Computed values

orthorhombic Na1 O6 Se2 Y1 [Pna21, orthorhombic] by r2SCAN+rVV10 -> crystal density 4.26 g/cm^3, formation energy with respect to competing phases -12 meV/atom, cohesive energy (E_coh) 4.75 eV/atom; vs measured: density = 4.132 g/cm³ (single crystal, calculated from X-ray cell, X-ray diffraction)
tetragonal Be1 Ca1 Te2 [I-42d, tetragonal] by DFT-HSE06 -> calculated band gap 2.49 eV
Sr2SnO4 [Cmce] by DFT-r2SCAN -> r2SCAN electronic dielectric constant 3.63
Pb2SeS [R-3m], (11-26) surface by r2SCAN+rVV10 -> γ_surf 0.47 J/m²
Hf2Ta2Rh [I4/mmm] by DFT-r2SCAN -> compression modulus 172 GPa
low-temperature V3O5 by r2SCAN+U -> formation energy per atom -2.52 eV/atom; vs measured: formation enthalpy = -1979 kJ/mol (powder, 298.15 K, combustion calorimetry)
(10-2)-oriented monoclinic B1 Pd5 surface [P21/c, monoclinic] by DFT-r2SCAN -> work function φ 4.43 eV
orthorhombic O1 Si1 Ti3 [Cmcm, orthorhombic] by anisotropic Eliashberg theory in r2SCAN -> anisotropic Eliashberg T_c (r2SCAN) 0.0 K
B2 LiMg [Pm-3m] by r2SCAN+rVV10, from the Fermi surface -> mean plasma frequency 7.28 eV
monoclinic Au2 Pb2 Pd1 [C2/c, monoclinic] by DFT-r2SCAN -> line resistivity at 8 nm linewidth and 300 K (square cross-section, r2SCAN) 43.6 uOhm cm
tetragonal Al1 Cu1 Te2 [I-42d, tetragonal] by DFT-r2SCAN -> static relative permittivity 10.1
ScRuP [Pnma], spin-orbit: if heavy by DFT-r2SCAN -> line resistivity at 8 nm linewidth and 300 K (square cross-section, r2SCAN with any spin-orbit coupling correction) 70.3 uOhm cm
BeZnPb2As4 [I-4] by DFT-r2SCAN -> formation energy per atom -0.11 eV/atom
BiSbTe3 [R3m] by HSE06+D3 -> formation energy per atom -0.19 eV/atom
Cu2CdO4 [I41/a] by r2SCAN+U -> net magnetic moment μ 0.00 Bohr magnetons per atom
monoclinic As2 Co1 [P21/c, monoclinic] by Boltzmann equation in r2SCAN -> relative coherence contribution to the lattice thermal conductivity at 300 K (BTE, r2SCAN) 0.58 %, κ_L,max/κ_L,min (r2SCAN, 300 K) 1.44, lattice thermal conductivity along the least conductive direction at 300 K (r2SCAN) 21.59 W m⁻¹ K⁻¹, r2SCAN average phonon linewidth-to-frequency ratio at 300 K 0.3 %, direction-averaged lattice contribution to the thermal conductivity at 300 K from Boltzmann transport theory at the r2SCAN level 27.84 W m⁻¹ K⁻¹; vs measured: thermal conductivity = 11.7 W/(m K) (polycrystal, 300 K, total thermal conductivity)